FeP6Si (C2/m) was studied in r²SCAN, where its minimum site-exchange energy of two unlike atoms equals 0.30 eV.
The (100) surface of Li2WO4 (Fd-3m) (another cut) was studied in r²SCAN (remark: may be polar), where its surface energy per unit area equals 2.8 J m⁻².
IrN2 (P21/c) was studied in HSE06, where its theoretical E_gap equals 1.2 eV.
Y4GaZrS4 (I4/m) was studied in PBEsol, where its bulk modulus K equals 100 GPa.
Within r2SCAN+U, V2O5 (Cc) is found to have a ρ of 3.21 g cm⁻³ and a formation energy ΔE_cp relative to the most competing phases of 15 meV/atom. In the lab, V2O5 (orthorhombic, Pmmn) shows a density of 3.35 g/cm³ (theoretical density).
ClGaMgS2 (R3m) was studied in r2SCAN+rVV10, where its modulus of rigidity equals 20 GPa and its tensile modulus equals 52 GPa.
A (210)-oriented surface of ordered Ta1.5Nb0.5Ni (Fd-3m) (without spin polarization) was studied in r²SCAN, where its surface energy per unit area equals 2.5 J m⁻².
K5Mo4SbO16 (P-1) (start: r²SCAN) was studied in G0W0@r2SCAN, where its smallest vertical quasi-particle gap at the G₀W₀ level with an r²SCAN reference equals 5.67 eV and its smallest vertical gap minus band gap by single-shot GW on r2SCAN orbitals equals 0.02 eV.
Co4Mn9O26 (P321) was studied in r2SCAN+U+rVV10, where its ρ equals 4.55 g cm⁻³ and its formation energy ΔE_cp relative to the most competing phases equals 126 meV/atom.
Within HSE06, AgAuGaInO4 (P21/m) is found to have a theoretical min. direct gap of 1.62 eV, a theoretical band gap with SOC of 1.27 eV, a ρ of 8.58 g cm⁻³ and a formation energy ΔE_cp relative to the most competing phases of 50 meV/atom.
Ge2Mn3O10 (C2/m) was studied in r²SCAN, where its cell volume per atom equals 12 Å3/atom.
B2CaH4O6 (C2/c) was studied in an estimate of Ce³⁺'s light (PBEsol ΔSCF and a learned potential's force constants), where its estimated Ce³⁺ Stokes shift equals 0.18 eV and its estimated bandwidth of each component of the Ce³⁺ emission doublet at 300 K equals 183 meV.